ZrZnPbAl (Pmmm, #47), -2.4% biaxial strain in the (001) plane by PET-OMAD-S (machine-learned potential) → average volume per atom 18.8 Å^3/atom
Sr2Pd2Ag (C2/c) by MACE-MPA-0 (machine-learned potential) → average volume per atom 25.3 Å^3/atom
NiAs-type TiS by BEEF-vdW → average volume per atom 14.9 Å^3/atom [observed: volume = 15.18 Å³/atom (diffraction)]
WCoCu (I4mm, #107) by vdW-DF-cx → average volume per atom 12.4 Å^3/atom